Computed values

RPBE gives triclinic Pd4Ge (P-1, no. 2) a hydrogen adsorption energy calculated with the RPBE functional of -0.32 eV. r2SCAN gives the (010) surface of monazite-type lanthanum arsenate (P21/c, no. 14) a r2SCAN-calculated energy of nondissociative adsorption of H2 of -0.10 eV. r²SCAN+rVV10 gives orthorhombic VWAsP (Pmn21, no. 31) a bulk modulus K of 165 GPa. r2SCAN predicts that tetragonal Fe7Al (P4/mmm, no. 123) has an elastic shear modulus of 64 GPa and an elastic modulus of 171 GPa. HSE06 gives Bi2WO6 (Aea2) an E_form of -1.65 eV atom⁻¹. Experimentally, Bi2WO6 (Pca21) has a formation enthalpy of -1441 kJ/mol (oxide-melt solution calorimetry). r2SCAN predicts that the (211) surface of inverse spinel magnesium orthotitanate (Imma, no. 74) has a surface energy of 1.35 J/m2. r2SCAN gives orthorhombic CaVO3 a crystallographic density D_x of 4.33 g/cm^3, a ΔE vs. competing phases of -14 meV atom⁻¹, a crystal binding energy relative to isolated atoms of 6.08 eV atom⁻¹ and a DOS at E_F of 0.31 per eV per atom. In the lab, it shows a density of 4.291 g/cm³ (perovskite type, X-ray cell volume). RPBE gives the (111) surface of cubic Nb6PtCu (Pm-3, no. 200) a *CO adsorption energy ΔE from RPBE of -2.29 eV, a carbon adsorption energy calculated with the RPBE functional of 0.60 eV and a RPBE-calculated ΔE_ads(C) − ΔE_ads(CO) of 2.89 eV. r2SCAN predicts that hexagonal InZr3N2 (P-6m2, no. 187) has an atomic volume of 15.6 Å^3/atom. PBEsol gives hexagonal La2NiSb2 (P63/mmc, no. 194) a crystallographic density D_x of 7.13 g/cm^3, a ΔE vs. competing phases of 13 meV atom⁻¹ and a DOS at E_F of 0.22 per eV per atom. r²SCAN+rVV10 gives Al2GeI8 (C2/m) a crystallographic density D_x of 4.31 g/cm^3, a ΔE vs. competing phases of 9 meV atom⁻¹ and a crystal binding energy relative to isolated atoms of 2.73 eV atom⁻¹. HSE06 predicts that tetragonal Cu3SnS4 (I-42m, no. 121) has an E_form of -0.39 eV atom⁻¹.